Crystal, Symmetry, System, Theory, Remark, Net magnetic moment [μB per atom], experiment
TiVPtS6, Cm, on the lattice of TiVPtSe6, rev-vdW-DF2, -, 0.11, -
tetragonal ordered FeCo2Al0.5Ga0.5, P4/nmm, -, MS-PBEl, -, 1.25, -
tetragonal MnRbCl3, P4/mbm, ↑↑↓ spin order, PBEsol+U, -, 0.33, -
ScMnGe, P-62m, -, AM05, -, 0.68, -
VSnS2Se2, P-3m1, -, rev-vdW-DF2+SOC, -, 0.17, -
trigonal V2MnBaK2O8, P-3m1, biaxially strained by +1% in the (11-20) plane, hybrid DFT (HSE06), -, 0.36, -
CoNi2Pd2, I4/mmm, -, DFT (r2SCAN), -, 0.79, -
tetragonal Pd5Pt2Fe2Mn, P4mm, biaxially strained by -2.4% in the (001) plane, DFT-PBEsol, doubtful, 1.15, -
tetragonal RhIrFe4Si2, P-4m2, -, DFT-PBEsol, -, 1.18, -
Fe5Ni4Si3, Imm2, Imm2 order with 67% unlike pairs, N12, -, 0.95, -
orthorhombic Co2Pt3Mo3, Pmm2, +3% [001]/[100] shear strain, rMS-RPBEl, -, 0.41, -
tetragonal NiPdFe, I4mm, -, WC, -, 1.26, -
monoclinic PdNi4Co3, P2/m, -, hybrid DFT (HSE06), -, 1.16, -
orthorhombic NiCoFe5Mn, Immm, biaxially strained by -3% in the (001) plane, DFT-PBEsol, -, 1.97, -
tetragonal RuMn4Zr5, P4/mmm, lattice fixed to that of Nb5Mn4Ru, mBEEF, doubtful, 0.11, -
trigonal Pt2VSSe5, P3m1, -, mBEEF, -, 0.15, -
tetragonal AuPd3Fe2, P4/mmm, magnetic moments reversed on every other (110) plane, DFT (r2SCAN), -, 0.00, -
Mn5Co6Ga, Cmmm, -, DFT (r2SCAN), -, 1.67, -
monoclinic Zn4IrFe, C2/m, -, optB88-vdW, -, 0.00, -
hexagonal SnZnTi, P6_3/mmc, -, r2SCAN+D3(BJ)-ATM, -, 0.34, -
trigonal ZnCuSi2O6, P3m1, -, DFT (LDA), -, 0.10, -
monoclinic CuNiCo2, P2_1/m, -, BEEF-vdW, -, 0.93, -
UBiTe, P4/nmm, +1% biaxial strain in the (001) plane, DFT-PBEsol, -, 0.89, "unstrained UBiTe (P4/nmm): saturation moment per atom = 0.7333 μB (single crystal, along c, 2 K, VSM magnetisation against field)"
rhombohedral Zn3MnTe4, R3m, parallel spins, hybrid DFT (HSE06), -, 0.62, -